Simulation summary

PET-OMat-S (machine-learned potential) run on AgAlTe2 (silver aluminum telluride) (P-3m1), -1.5% biaxial strain in the (0001) plane finished: V/N = 25.1 Å³ per atom [experiment: unstrained AgAlTe2 (I-42d): volume 29.31 Å³/atom (diffraction)]
rev-vdW-DF2 run on ordered Si3.5Ge1.5C2 (R3m), at 1 GPa finished: V/N = 14.2 Å³ per atom
PBE run on GeSi6C6Sn (R3m) finished: V/N = 12.5 Å³ per atom
GFN1-xTB (tight binding) run on Mo2SSe3 (P-3m1), +0.75% biaxial strain in the (0001) plane (remark: doubtful: it relaxed to a cell whose proportions differ from the given one's by over 8%) finished: V/N = 19.9 Å³ per atom